{"formula": "L10 PdCd", "xc": "r2SCAN+rVV10", "volume per atom [Å³/atom]": 16.7, "measured": "volume 16.64 Å³/atom (diffraction)"}
{"formula": "Na2Zn2Al", "sg": "Immm", "xc": "r²SCAN", "volume per atom [Å³/atom]": 21.8}
{"formula": "K2CuAs", "sg": "Cmcm", "xc": "HSEsol", "volume per atom [Å³/atom]": 27.3}
{"formula": "phosphorus sesquisulfide", "sg": "Pnma", "xc": "r2SCAN+rVV10", "volume per atom [Å³/atom]": 24.3}
{"formula": "Co2Si3", "sg": "Pcca", "xc": "r²SCAN", "volume per atom [Å³/atom]": 11.7}
{"formula": "ordered Mg0.5Cd0.5Ag", "sg": "Fm-3m", "xc": "r²SCAN", "volume per atom [Å³/atom]": 18.3, "measured": "volume 18.29 Å³/atom (diffraction)"}
{"formula": "Hf3TiN4", "sg": "R-3m", "xc": "r²SCAN", "volume per atom [Å³/atom]": 11.1}
{"formula": "Dy2O2(CO3)", "sg": "Cmcm", "xc": "HSE", "volume per atom [Å³/atom]": 12.1}
{"formula": "ordered MgTe0.8S0.2", "sg": "I-4", "xc": "r2SCAN+rVV10", "volume per atom [Å³/atom]": 30.9}
{"formula": "AgZn2InTe4", "sg": "I-4", "xc": "HSE", "volume per atom [Å³/atom]": 31.4}
{"formula": "DyNiAl", "sg": "P-62m", "xc": "r²SCAN", "volume per atom [Å³/atom]": 17.8}
{"formula": "Ti9O2N4", "sg": "P-3c1", "xc": "r²SCAN", "volume per atom [Å³/atom]": 11.1}
{"formula": "tetradymite-type Bi2TeSe2", "xc": "r2SCAN+D4", "volume per atom [Å³/atom]": 31.2, "measured": "volume 29.43 Å³/atom (diffraction)"}
{"formula": "MgCdSeS", "sg": "Pca21", "xc": "r²SCAN", "volume per atom [Å³/atom]": 25.6}
{"formula": "Mn5Fe2", "sg": "C2/c", "xc": "r²SCAN", "volume per atom [Å³/atom]": 13.3}
{"formula": "ordered In0.75Al0.25Bi", "sg": "P-43m", "xc": "r2SCAN+rVV10", "volume per atom [Å³/atom]": 33.2}
{"formula": "Nd6C3F2", "sg": "C2/m", "xc": "HSE", "volume per atom [Å³/atom]": 20.5}
{"formula": "VMn2B4", "sg": "Immm", "xc": "r²SCAN", "volume per atom [Å³/atom]": 8.2}
{"formula": "Ru2B3", "sg": "P63/mmc", "xc": "r²SCAN", "volume per atom [Å³/atom]": 9.3, "measured": "volume 9.36 Å³/atom (diffraction)"}
{"formula": "Li4Sn5O12", "sg": "C2/c", "xc": "r2SCAN+U", "volume per atom [Å³/atom]": 12.0}
{"formula": "HgWN2", "sg": "P63/mmc", "xc": "r²SCAN", "volume per atom [Å³/atom]": 12.7}
{"formula": "Li2Mg3Si2", "sg": "R3m", "xc": "r²SCAN", "volume per atom [Å³/atom]": 18.3}
{"formula": "wurtzite BeSe", "sg": "P63mc", "xc": "r²SCAN", "volume per atom [Å³/atom]": 17.2}
{"formula": "potassium fluorochromate", "sg": "P1", "xc": "HSE06+D3", "volume per atom [Å³/atom]": 15.9}
{"formula": "Ba3Cd5", "sg": "P63/mmc", "xc": "r²SCAN", "volume per atom [Å³/atom]": 33.5}
{"formula": "Hf5O2", "sg": "C2/c", "xc": "r²SCAN", "volume per atom [Å³/atom]": 16.3}
{"formula": "Sc2Co3Cu", "sg": "R-3m", "xc": "r²SCAN", "volume per atom [Å³/atom]": 14.0}
{"formula": "Hg2In2Te", "sg": "R-3m", "xc": "r2SCAN+rVV10", "volume per atom [Å³/atom]": 28.1}
{"formula": "CaAuP", "sg": "P63/mmc", "xc": "r²SCAN", "volume per atom [Å³/atom]": 20.8, "measured": "volume 20.47 Å³/atom (diffraction)"}
{"formula": "Tl2Ti2O5", "sg": "C2/m", "xc": "HSE", "volume per atom [Å³/atom]": 16.4}
{"formula": "In4SbS8", "sg": "Cm", "xc": "GGA-PBEsol", "volume per atom [Å³/atom]": 24.6}
{"formula": "GeTeS", "sg": "P21/c", "xc": "r2SCAN+D4", "volume per atom [Å³/atom]": 29.2}